{"compound": "aqueous SiF₃-OSi(OSiH₃)₃ + HF₂⁻ reaction (Si–O cleavage, SiO₂ cluster model)", "system": "3 extra explicit H2O, [etchant] = 1 M, associative pathway", "method": "r2SCAN-D4/SMD//B3LYP-D4", "remark": "this method missed its lab check", "free energy of the pre-reaction complex with respect to the isolated reactants at 25 °C [kJ/mol]": 20.8, "Gibbs energy change from the separated reactants to the first intermediate (adduct) at 25 °C [kJ/mol]": -32.1, "ΔG‡ of TS2 (Si–F bond making with H transfer, 25 °C) measured from the separated reactants [kJ/mol]": -14.3, "Gibbs free energy of the second intermediate (adduct) relative to the separated reactants at 25 °C [kJ/mol]": -42.0, "Gibbs free energy change for forming the third intermediate (adduct) from the isolated reactants at 25 °C [kJ/mol]": -49.9, "G(product complex) − G(separated reactants) at 25 °C [kJ/mol]": -53.4}
{"compound": "reaction SiHI3* → SiHI2* + I* on Si-terminated ZrSi2(021) (axes c < a < b)", "method": "r2SCAN+rVV10//rev-vdW-DF2", "remark": "not checked against measurements", "surface reaction energy ΔE, each adsorbate in its own cell [eV]": -2.04}
{"compound": "nickel monosilicide", "space_group": "Pnma, no. 62", "system": "P interstitial, most stable site, P takes a site of Ni and pushes that atom out, P next to 3 Ni and 4 Si, host Ni displaced off the lattice sites, P taken from PH3 with release of H2", "method": "r2SCAN", "remark": "not checked against measurements", "dissolution energy neglecting zero-point vibrations [eV]": 2.78, "ZPE-corrected solution energy [eV]": 2.61}
{"compound": "slab model of the monoclinic ZrO₂ (111) surface (P21/c, free-standing, 3 cation layers)", "system": "H₂O uptake: 4 per 49 Å² per face", "method": "PBEsol on r2SCAN+rVV10 geometries", "remark": "the same calculation in r2SCAN+rVV10 missed its lab check", "specific surface energy (mean of both faces, relative to the crystal and free H2O at 0 K) [J/m^2]": -0.23, "total-energy change on adsorption per H₂O added to the pristine slab (negative if stabilizing) [eV]": -1.157}
{"compound": "AlEt3 adsorbed on TiN(111), with a full layer of O in the places of the next N, and H on one O in three", "system": "undissociated, 1.08 molecules/nm²", "method": "r2SCAN+rVV10", "remark": "an idealized termination", "adsorbate net charge from Bader analysis [e]": 0.11, "change in surface work function due to the adsorbate [eV]": 0.99}
{"compound": "silicon (100)-(2×1) with a single hydrogen on each dimer atom", "system": "etch step (*Si)2(*SiH)SiF + HF(g) + H2O(g) → (*Si)2SiF2 + *SiH2 + H2O(g) (HF breaking the Si-Si dimer bond, with H2O as the proton's relay), 1.18 nm² surface cell", "method": "transition-state theory on ωB97M-V//r2SCAN+rVV10", "remark": "r2SCAN+rVV10 missed its lab check on barriers", "log10 of the first-order rate constant in s⁻¹ for reaction of the adsorbed reactant at 25 °C": -6.6, "log10 of the first-order rate constant in s⁻¹ for reaction of the adsorbed reactant at 250 °C": 1.0, "log10 of the first-order rate constant in s⁻¹ for reaction of the adsorbed reactant at 600 °C": 4.9}
{"compound": "a-InGaZnO₄ (low density, 5.53 g/cc)", "system": "Ga atom (bonded to 5 O; to 4 O without the defect; 2.77 Å from the defect) at an O vacancy (charge +2; the missing O was bonded to 2 Ga and 3 Zn; nearest metals Zn at 2.1 Å, Ga at 2.2 Å, Zn at 2.4 Å, Zn at 2.4 Å and Ga at 2.8 Å)", "method": "HSE06 on r2SCAN geometries", "remark": "such values missed their lab check; a learned potential made the glass; includes a lasting rearrangement of the glass", "C_Q (e²qQ/h) of ⁷¹Ga [MHz]": -17.5}
{"compound": "Hf₅Pd₉P₇", "space_group": "Amm2, no. 38", "system": "a < c < b", "observed": "a = 3.776, b = 26.382, c = 6.5 Å (diffraction, on the paper's own axes)", "method": "r2SCAN", "unit-cell parameter a [Å]": 3.770, "unit-cell edge length b [Å]": 26.532, "lattice constant c [Å]": 6.521}
{"compound": "Sn_Ga defect in a free-standing GaS monolayer", "method": "HSE06", "remark": "a lower bound, as the guest's own compounds aren't counted; not checked against measurements", "neutral defect formation energy under Ga-rich conditions, with μ_Sn referenced to α-Sn [eV]": 2.16, "neutral defect formation energy under S-rich conditions, with μ_Sn referenced to α-Sn [eV]": 0.61}
{"compound": "the reaction Si3H8* + Br* → SiH3SiH2SiH2* + HBr* on Si-terminated Mo3Si(110)", "method": "RPBE//rev-vdW-DF2", "barrier height from the separately adsorbed reactants [eV]": 1.16}
{"compound": "Pb2BiAuTe2S3", "space_group": "Pmmn", "system": "r2SCAN structure, axes a < c < b", "method": "HSE06", "remark": "without dispersion, so weakly bound layers or chains may lie too far apart", "a-axis ρ₀λ figure of merit in the constant-mean-free-path approximation [×10⁻¹⁶ Ω m²]": 55.4, "ρ₀λ product along b (constant mean free path approximation) [×10⁻¹⁶ Ω m²]": 73.0, "ρ₀λ product along c (constant mean free path approximation) [×10⁻¹⁶ Ω m²]": 26500, "ratio λ/⟨σ⟩ of mean free path to direction-averaged conductivity (constant λ) [×10⁻¹⁶ Ω m²]": 94.3}
{"compound": "gaseous dichlorobis(cyclopentadienyl)zirconium (ZrCp2Cl2)", "system": "C atom (bonded to H, 2 C and Zr; one of 10 alike), isolated gas-phase molecule", "method": "r2SCAN ΔSCF on r2SCAN+rVV10 geometries", "remark": "its lab check passed, but lacked some of these elements", "C 1s XPS binding energy on the vacuum scale with single-line experimental calibration [eV]": 290.52, "C 1s binding energy shift relative to C bonded to 4 H in gas-phase CH₄ [eV]": -0.32, "ΔBE_initial(C 1s) vs. C bonded to 4 H in CH₄(g) [eV]": 1.35, "final-state effect on the C 1s core-electron binding energy shift from C bonded to 4 H in gaseous CH₄ [eV]": -1.67}
{"compound": "ordered Ge₀.₂₅Si₀.₇₅", "space_group": "P4̄m2, no. 115", "system": "Zn atom occupying a Ge lattice site, ordered alloy", "method": "HSE06", "r_min(Zn–Si), charge state q = 0 [Å]": 2.34, "Δr(Zn) from the lattice site, q = 0 [Å]": 0.09, "r_min(Zn–Si), charge state q = -1 [Å]": 2.35, "Δr(Zn) from the lattice site, q = -1 [Å]": 0.04, "r_min(Zn–Si), charge state q = -2 [Å]": 2.35, "Δr(Zn) from the lattice site, q = -2 [Å]": 0.01}
{"compound": "clean CoSi₂(111) with the surface stacking sequence Si/Co/Si", "system": "C atom (in CH3AlCl; bonded to 3 H and Al) of reacted AlMe2Cl (split into CH3AlCl (on Co and Si) and CH3 (on Si)), surface concentration Γ = 0.91 nm⁻²", "method": "PBEsol ΔSCF on r2SCAN+rVV10 geometries", "remark": "its lab check passed, but had no case like this; other products may be lower", "binding energy of the C 1s photoemission line (zero at the Fermi level, calibrated using one measured line) [eV]": 283.48}
{"compound": "the gas-phase dissociative ionization e⁻ + SrCp → Sr⁺ + Cp + 2 e⁻", "method": "PBE0-D3(BJ)//ωB97X-D3(BJ)", "remark": "not checked against measurements", "0 K thermochemical limit for the reaction [eV]": 8.67}
{"compound": "S adatom on a bare Ru(0001) slab", "system": "at an adsorbate coverage of 0.99 per square nanometre", "method": "RPBE", "remark": "the same calculation in r2SCAN+rVV10 missed its lab check", "adsorbate binding energy Eb (more negative = stronger binding) [eV]": -5.30}